First-principles data

DFT (r2SCAN) predicts that Ag1 K1 O6 Ta2 (space group R32) has a density of 8.03 g/cm³, an energy above competing phases of 19 meV/atom and a cohesive energy of 6.24 eV/atom.

DFT (r2SCAN) predicts that As9 Ca1 Co5 Fe1 Na2 Ti3 W3 (space group Cm) (temperature: 300) has a share of the heat-carrying phonons' scattering that is by four-phonon collisions at 300 K by the Boltzmann equation in r2SCAN of 4.1 % and a free path beyond which half of the heat is carried at 300 K by the Boltzmann equation in r2SCAN of 35.8 nm.

hybrid DFT (HSE06) predicts that Ca1 Ga1 In1 O4 (space group P2₁/c) has an energy of formation of -2.14 eV/atom.

Boltzmann equation in PET-MAD, on a structure that the potential relaxed and DFT didn't gives N6 Re2 W1 Zr1 (space group Amm2) (temperature: 300) a share of the lattice thermal conductivity that is tunnelling between modes at 300 K by the Boltzmann equation in a learned potential of 0.23 %, a share of the heat-carrying phonons' scattering that is by four-phonon collisions at 300 K by the Boltzmann equation in a learned potential of 3.5 %, a free path beyond which half of the heat is carried at 300 K by the Boltzmann equation in a learned potential of 90.6 nm, a lattice thermal conductivity along a at 300 K by the Boltzmann equation in a learned potential of 19.37 W/(m K), a lattice thermal conductivity along b at 300 K by the Boltzmann equation in a learned potential of 45.80 W/(m K) and a lattice thermal conductivity along c at 300 K by the Boltzmann equation in a learned potential of 46.13 W/(m K).

Boltzmann equation in r²SCAN predicts that aluminum tantalate (space group I4₁md) (temperature: 300) has a mean lattice thermal conductivity at 300 K by the Boltzmann equation in r2SCAN of 10.84 W/(m K), a lattice thermal conductivity in its worst direction at 300 K by the Boltzmann equation in r2SCAN of 10.66 W/(m K), a ratio of the best direction's lattice thermal conductivity to the worst's at 300 K by the Boltzmann equation in r2SCAN of 1.03, a mean width of the phonons, as a share of their frequency, at 300 K by the Boltzmann equation in r2SCAN of 1.90 % and a share of the lattice thermal conductivity that is tunnelling between modes at 300 K by the Boltzmann equation in r2SCAN of 4.46 %. Experimentally, AlTaO4 (C2/m) has a thermal conductivity of 3.9 W/(m K) (polycrystal, 94.5% dense, 298 K, laser flash with DSC heat capacity).

DFT (PBEsol) predicts that a (310)-oriented surface of Ba3 Bi4 O12 (space group Im3̄) has a surface energy of 0.76 J/m2.

DFT (r2SCAN) gives ordered ZnIn₀.₇₅Al₀.₂₅PTe (space group R3m) a bulk modulus of 60 GPa.

DFT (r2SCAN) predicts that Bi2 Ca3 N4 Na1 (space group Pmmm) has a net moment of 0.00 μB/atom.

DFT (r2SCAN) predicts that Ba2 F1 Na1 O4 Si1 (space group I4/mcm) has a density of 4.63 g/cm³ and a cohesive energy of 5.50 eV/atom.

r²SCAN+rVV10 predicts that Cs7LiPb8 (space group C2/c) has a volume of 45.1 Å³/atom.

Ziman's formula (on r²SCAN's electron-phonon coupling, with PBEsol's spin-orbit correction) predicts that ordered Ta₀.₅Nb₀.₅C (space group R3̄m) (spin-orbit: if heavy) has a rise of the phonon-limited resistivity with temperature at 300 K in r2SCAN, with any correction for spin-orbit coupling of 0.398 % per K.

HSE06+D3 gives Al1 Br1 Se1 (space group R3m) a calculated least direct gap of 3.86 eV, a calculated band gap with spin-orbit coupling of 3.65 eV, a density of 3.90 g/cm³ and an energy above competing phases of 14 meV/atom. In the lab, Al1 Br1 Se1 (monoclinic, P21/m) shows a density of 2.98 g/cm³.

hybrid DFT (HSE06) gives P1 Sc1 Se4 (space group P2₁) a net moment of 0.00 μB/atom.

hybrid DFT (HSE06) gives O13 Ti5 W1 (space group P1̄) a static permittivity of 133.8.

DFT (r2SCAN) gives C3 Re1 Ti2 (space group P6₃/mmc) a volume of 10.0 Å³/atom.

hybrid DFT (HSE06) gives silver niobate (space group Pbcm) a calculated least direct gap of 3.41 eV, a calculated band gap with spin-orbit coupling of 3.32 eV, a density of 6.74 g/cm³ and an energy above competing phases of 42 meV/atom. When it is measured, the band gap is 2.8 eV (polycrystal, UV-vis absorption). When AgNbO3 (perovskite type) is measured, the density is 6.782 g/cm³ (X-ray cell volume).

r²SCAN+rVV10 predicts that CaZnNI (space group Pbca) has a density of 4.19 g/cm³, an energy above competing phases of 95 meV/atom and a cohesive energy of 3.51 eV/atom.

DFT (r2SCAN) gives P2 Si7 Zn1 (space group P4̄m2) (temperature: 300, grain: 20) a lattice thermal conductivity in its best direction at 300 K by the Boltzmann equation in r2SCAN of 46.96 W/(m K), a mean lattice thermal conductivity with one isotope of each element at 300 K by the Boltzmann equation in r2SCAN of 40.07 W/(m K), a share of the heat-carrying phonons' scattering that is by four-phonon collisions at 300 K by the Boltzmann equation in r2SCAN of 5.5 %, a free path beyond which half of the heat is carried at 300 K by the Boltzmann equation in r2SCAN of 197.6 nm, a lattice thermal conductivity along a at 300 K by the Boltzmann equation in r2SCAN of 46.96 W/(m K) and a lattice thermal conductivity along b at 300 K by the Boltzmann equation in r2SCAN of 46.96 W/(m K).

hybrid DFT (HSE06) gives CuAu-type In₀.₅Ga₀.₅As a calculated least direct gap of 0.71 eV. When In0.5Ga0.5As (alloy, F-43m) is measured, the band gap is 0.81 eV.

Boltzmann equation in r²SCAN+rVV10 gives Ag3 Se4 Ta1 (space group P4̄3m) (temperature: 300) a mean lattice thermal conductivity at 300 K by the Boltzmann equation in r2SCAN of 1.50 W/(m K), a lattice thermal conductivity in its worst direction at 300 K by the Boltzmann equation in r2SCAN of 1.50 W/(m K), a ratio of the best direction's lattice thermal conductivity to the worst's at 300 K by the Boltzmann equation in r2SCAN of 1.00, a mean width of the phonons, as a share of their frequency, at 300 K by the Boltzmann equation in r2SCAN of 2.81 % and a share of the lattice thermal conductivity that is tunnelling between modes at 300 K by the Boltzmann equation in r2SCAN of 4.51 %.

r²SCAN+rVV10 gives TmAuTe2 (space group P-3m1) (remark: 4f moments left out) a net moment of 0.00 μB/atom.

HSE06, on the structure from r²SCAN, of the electrons alone, at long wavelengths predicts that Ba2 Br1 F7 Zn2 (space group P2₁/m) has a birefringence in HSE06 of 0.038 and a refractive index in HSE06 of 1.609.

DFT (r2SCAN) gives Cd1 Ni1 (space group Cmmm) (treated as non-magnetic) an energy of formation of 0.07 eV/atom.

hybrid DFT (HSE06) gives Br2 Ca1 H3 K1 Si1 (space group Pna2₁) an energy of formation of -0.94 eV/atom.